GdScO3 [Pnma] by PBEsol => unit cell dimension a 5.716 angstrom, cell length b 7.900 angstrom, c 5.446 angstrom; vs experimental value: a = 5.481, c = 7.929 Å (orthorhombic perovskite, Pbnm setting, on the paper's own axes)
NaNiO2 [Pmmn], (010) surface, 6.8 Å film by r2SCAN => average distance from each atom to its closest neighbor 1.984 angstrom, extent of the slab's atomic coordinates along the surface normal 4.729 angstrom, minimum interatomic distance 1.866 angstrom
Sc4CNSe2 [P2/m] by PET-OMAD-S (machine-learned potential) => cell volume per atom 15.4 Å3/atom
trigonal CsNa2Bi [P-3m1], neutral vacancy on the Na sublattice (V_{Na}) (11-fold site), 32 atoms per supercell, pure elements as reference by AM05 (remark: doubtful: it includes the strain energy of another functional's geometry) => E_f 1.30 eV